Formula & Space group & System & Method & Remark & Calculated band gap [eV] & measured \\
\hline
Cd₅S₃SeTe₂Zn & Cm, no. 8 & biaxial ε∥ = -3%, (010) plane & HISS+SOC & - & 1.8 & - \\
Al₂B₃N₅ & I4̄m2, no. 119 & - & DD-PBE0 & - & 4.3 & - \\
Mo₂S₄Te₂W & Cm, no. 8 & +1% uniaxial strain parallel to [010] & r2SCAN+D3(BJ) & - & 0.9 & - \\
ZnMoN₂ (zinc molybdenum nitride) & P6₃mc, no. 186 & +3% biaxial (101̄0) strain at constant perpendicular cell length & LDA & - & 0.0 & - \\
LaYMn2Co2P4 & C222 & - & rev-vdW-DF2 & - & 0.0 & - \\
zircon scandium orthovanadate & - & - & PBEsol & - & 2.6 & optical gap = 3.49 eV (77 K, lowest band of the luminescence excitation spectrum) \\
Al₂As₅BGa₂ & R3m, no. 160 & - & r2SCAN & - & 0.4 & - \\
ordered AlAs₀.₄P₀.₆ & R3m, no. 160 & biaxial ε∥ = +0.75%, (0001) plane & DD-r2SCANH & - & 2.3 & - \\
SrSnS₃ (strontium tin sulfide) & Pnma, no. 62 & at the lattice parameters of CaSnS₃ & HISS & - & 2.0 & - \\
chalcopyrite copper indium ditelluride & - & - & LDA & doubtful: the gap is so narrow that the bands may be crossed or inverted & 0.1 & band gap = 0.95 eV \\
SnPbCl₄ (tin lead chloride) & P1̄, no. 2 & - & HSE06 & - & 3.8 & - \\
MgSe (magnesium selenide) & P4₂/mnm, no. 136 & biaxial ε∥ = +0.8%, (100) plane & evGW@r2SCAN & - & 4.9 & unstrained MgSe (zinc blende, F-43m): band gap = 4.05 eV (300 K) \\
Ag₂La₂N₃O & Pm, no. 6 & - & r2SCAN & - & 0.0 & - \\
ordered Sc₀.₅In₀.₅N & Cmmm, no. 65 & - & GW (G0W0@HSE06) & - & 2.3 & - \\
LiGaS2 & I-42d & - & HSE06 & - & 4.3 & LiGaS2 (Pna21): band gap = 4.15 eV \\
ordered Ba₀.₅Sr₀.₅SeO₄ & R3̄, no. 148 & - & AM05 & - & 3.9 & - \\
CdHg₂S₅SeZn₃ & Cm, no. 8 & biaxial ε∥ = +2.4%, (001) plane & r2SCAN & - & 0.8 & - \\
BeCd₃S₄ (beryllium cadmium sulfide) & P4̄3m, no. 215 & - & M08-HX & - & 4.9 & - \\
ordered Ba₀.₅Sr₀.₅TaO₃ & P4/mmm, no. 123 & applied [001]–[110] shear of +2.4% & r2SCAN & - & 0.0 & - \\
indium monoantimonide-I & - & - & TASK & - & 0.3 & band gap = 0.18 eV (sphalerite, at Γ) \\
CdSnS₃ (cadmium tin sulfide) & Pnma, no. 62 & - & HISS & - & 1.1 & - \\
LaFe₂Si₂ (lanthanum iron silicide) & I4/mmm, no. 139 & - & HSE06 & - & 0.0 & - \\
stannite Ag₂CdSe₄Sn & - & biaxial ε∥ = +3%, (110) plane & HSE06 & - & 0.7 & - \\
TaPd₅ intermetallic & Cmmm, no. 65 & - & HSE12s+SOC & - & 0.0 & - \\